Crystal, Space group, Functional, Remark, Result, experiment
LaOBr, "P4/nmm, #129", r²SCAN+rVV10, -, volume 21.2 A^3/atom, volume 21.07 Å³/atom (diffraction)
MnNaK2O4, "Fddd, #70", r²SCAN+U, -, crystallographic density Dx 2.94 g/cc; energy relative to competing phases -14 meV/atom, -
Cd2MgTe3, "Imm2, #44", r²SCAN+rVV10, -, volume 34.2 A^3/atom, -
Sm2(CN2)3, C2/m, HSE06 hybrid DFT, 4f levels left out, calculated bandgap energy 3.54 eV, -